First-principles data

beta-ZrSi [Cmcm], +3% biaxial strain in the (010) plane, other dimensions held by MACE-MPA-0 (machine-learned potential) (remark: without LO-TO splitting) -> ω_max(Γ) 311 cm⁻¹
TiZn [No. 129], in the unit cell of TiAg by PET-MAD-S 1.6 (machine-learned potential) (remark: without LO-TO splitting) -> ω_max(Γ) 222 cm⁻¹
pyrochlore Sc2Si2O7 [Fd-3m], at 4 GPa by r2SCAN (remark: without LO-TO splitting) -> ω_max(Γ) 897 cm⁻¹
ordered In₀.₆Al₀.₄As₀.₂Sb₀.₈ [No. 160], under 4.5 GPa by r2SCAN (remark: without LO-TO splitting) -> ω_max(Γ) 379 cm⁻¹
PbTe [P63/mmc] by PBEsol (remark: without LO-TO splitting) -> ω_max(Γ) 106 cm⁻¹ [expt.: PbTe (rock salt, Fm-3m): highest zone-centre phonon = 18 cm⁻¹ (5 K, optical spectroscopy)]
IrCo₄ [No. 166] by PET-OMat-S (machine-learned potential) (remark: without LO-TO splitting) -> ω_max(Γ) 262 cm⁻¹
MoPt₂ [No. 71], ε_[100] = -0.5%, uniaxial by MEAM (force field) (remark: without LO-TO splitting) -> ω_max(Γ) 207 cm⁻¹
1T-VSe₂, biaxially strained by +1.6% in the (0001) plane by rVV10 (remark: without LO-TO splitting) -> ω_max(Γ) 291 cm⁻¹
GaBP₂ [No. 156], biaxially strained by -1.5% in the (0001) plane by HSE06 (remark: without LO-TO splitting) -> ω_max(Γ) 765 cm⁻¹
AlInAsBi [No. 25] by PBEsol (remark: without LO-TO splitting) -> ω_max(Γ) 307 cm⁻¹
gittinsite (CaZrSi₂O₇) by PBEsol (remark: without LO-TO splitting) -> ω_max(Γ) 1017 cm⁻¹
MnPdCuGe₂ [No. 119] by r2SCAN (remark: without LO-TO splitting) -> ω_max(Γ) 311 cm⁻¹
ilmenite-type CaSnO₃, under uniaxial strain of -3% in the [112̄0] direction, other dimensions fixed by PBEsol (remark: without LO-TO splitting) -> ω_max(Γ) 626 cm⁻¹
Si5C [P3m1], +0.8% biaxial strain in the (0001) plane by MACE-MPA-0 (machine-learned potential) (remark: without LO-TO splitting) -> ω_max(Γ) 636 cm⁻¹
cubic BAs [F-43m], +1.5% uniaxial strain along [001] by r2SCAN (remark: without LO-TO splitting) -> ω_max(Γ) 691 cm⁻¹ [expt.: unstrained BAs (zinc blende, F-43m): highest zone-centre phonon = 697.7 cm⁻¹ (single crystal, Raman spectroscopy)]
ordered Hg₀.₄Zn₀.₆S₀.₂Se₀.₈ [No. 160], (112̄0) in-plane biaxial strain of +3.6%, no out-of-plane cell relaxation by Stillinger-Weber (force field) (remark: without LO-TO splitting) -> ω_max(Γ) 383 cm⁻¹